Computed values

When CuAg$_2$SbTe$_4$ (Cmmm, No. 65) is calculated with MACE-MPA-0 (machine-learned potential), the cell volume per atom is 26 Å3/atom. We ran optB88-vdW on BaPbO$_3$ (R$\bar{3}$, No. 148) and found that its cell volume per atom is 18 Å3/atom. In the lab, BaPbO3 (C2/m) shows a volume of 15.47 Å³/atom (diffraction). We ran r2SCAN on Sc$_6$Sn$_2$O (Fm$\bar{3}$m, No. 225) and found that its cell volume per atom is 20 Å3/atom. When RbCsMgBrCl3 (I4mm) is calculated with PBEsol+D3(BJ)+SOC, the cell volume per atom is 29 Å3/atom. We ran r2SCAN+D3(BJ) on K$_2$AlTlTe$_4$ (I$\bar{4}$2m, No. 121) and found that its cell volume per atom is 33 Å3/atom. We ran PET-OMAD-S (machine-learned potential) on BeMg$_2$CdTe$_4$ (Cm, No. 8) and found that its cell volume per atom is 30 Å3/atom. We ran r2SCAN on KAuC$_2$ (P4$_2$/mmc, No. 131) (under biaxial strain of -2.4% in the (001) plane) and found that its cell volume per atom is 24 Å3/atom. We ran PET-OMat-S (machine-learned potential) on Ta$_3$ZrW$_2$ (P4/mmm, No. 123) and found that its cell volume per atom is 18 Å3/atom. We ran GFN1-xTB (tight binding) on Ga$_3$AlNAs$_3$ (P3m1, No. 156) and found that its cell volume per atom is 21 Å3/atom. We ran HSE06 on Hf$_3$NbPd$_8$ (Immm, No. 71) and found that its cell volume per atom is 17 Å3/atom. When Ti$_3$Si$_4$C$_7$ (R3m, No. 160) is calculated with r2SCAN+D3(BJ), the cell volume per atom is 11 Å3/atom. We ran HSE06 on Ti$_2$MoC$_2$Si (P3m1, No. 156) and found that its cell volume per atom is 12 Å3/atom.